According to PET-OMat-S (machine-learned potential), Ga5P2As3 [Imm2] has a volume per atom of 23 Å³ per atom. At the DFT-PBEsol level, Mg3AsP [Cmme] shows a volume per atom of 22 Å³ per atom. At the DFT-PBEsol level, W3Ge2Si4 [Fmm2] shows a volume per atom of 14 Å³ per atom. At the SevenNet-0 (machine-learned potential) level, VCrMo2N4 (vanadium chromium molybdenum nitride) [P-3m1] shows a volume per atom of 9 Å³ per atom. According to rev-vdW-DF2, CdI2-type FeBr2 [P-3m1] has a volume per atom of 24 Å³ per atom. As measured, it has a volume of 25.63 Å³/atom (293 K, diffraction). According to DFT-PBEsol, Hf3ZrSi4C8 [Cm] has a volume per atom of 13 Å³ per atom. According to EAM (force field), TiTaWMo intermetallic [Cmm2] has a volume per atom of 17 Å³ per atom. At the PBE+D3(BJ) level, TaW2MoS8 (tantalum tungsten molybdenum sulfide) [P1] shows a volume per atom of 17 Å³ per atom.